Computed values

Zn8HgBeSe6Te4 in C2 by SOGGA => computed minimum direct energy gap 0.954 eV
As3N5 in C2/c, at 20 GPa by PET-OMAD-S+D3(BJ) (machine-learned potential) => cell volume per atom 11.0 Å³ per atom
Na3Ag3As2 in R-3m, on the lattice of Na3Ag3Sb2 by HSE06 => computed minimum direct energy gap 1.237 eV, median ħω of optical transitions 3.095 eV
LaAgZn2 in Fm-3m by PBEsol => formation enthalpy -0.25 eV/atom
SrAu<sub>2</sub>Ga<sub>2</sub> in No. 70 by r2SCAN => density of electronic states g(E) within roughly 0.2 eV on either side of the Fermi level 0.452 states/eV per atom
BeMg<sub>4</sub>S<sub>5</sub> in No. 160 by r2SCAN => cell volume per atom 20.9 Å³ per atom
La8Pt2Se2TeS3 in C2/m, -2.25% biaxial strain in the (100) plane by HISS => cell volume per atom 27.0 Å³ per atom
TlHBr<sub>2</sub> in No. 140, +4.5% shear strain between [110] and [001] by HSEsol => computed band gap 3.31 eV
Fe2Ni in P-3m1, -3% biaxial strain in the (11-20) plane by PBEsol => net magnetization 1.69 Bohr magnetons per atom
AgNiSn in F-43m by r2SCAN => elastic constant C<sub>44</sub> 23.80 GPa, Voigt-Reuss-Hill Poisson ratio ν<sub>VRH</sub> 0.386, speed of sound (longitudinal, polycrystalline) 4.034 km/s, v<sub>t</sub> (polycrystal) 1.736 km/s, θ<sub>D</sub> from the mean sound velocity 222.0 K
ordered Ti<sub>1.5</sub>Zr<sub>0.5</sub>BiP in No. 187, at 5 GPa by HSE06 => density of electronic states g(E) within roughly 0.4 eV on either side of the Fermi level 0.342 states/eV per atom
Nb3Au2 in I4/mmm, -0.5% biaxial strain in the (001) plane by PBEsol => cell volume per atom 17.2 Å³ per atom; vs expt.: unstrained Nb3Au2 (I4/mmm): volume = 17.34 Å³/atom (diffraction)
chalcopyrite CuAlS<sub>2</sub>, -1% biaxial strain in the (110) plane by HSE06 => computed band gap 3.11 eV; vs expt.: unstrained CuAlS2 (chalcopyrite, I-42d): band gap = 3.49 eV (direct)
Re<sub>3</sub>FePdNi<sub>3</sub> in No. 99 by SevenNet-l3i5 (machine-learned potential) => G<sub>VRH</sub> 65.78 GPa, E<sub>VRH</sub> 183.6 GPa, elastic constant C<sub>11</sub> 456.8 GPa, elastic constant C<sub>12</sub> 257.7 GPa, elastic constant C<sub>13</sub> 204.7 GPa, elastic constant C<sub>33</sub> 400.7 GPa
La<sub>2</sub>Lu<sub>2</sub>In<sub>2</sub>O in No. 139 by PBEsol => compression modulus 66 GPa
SrAsP2 in P-1 by PET-OMAD-S (machine-learned potential) => lowest zone-centre optic mode frequency (negative when imaginary) 68.66 1/cm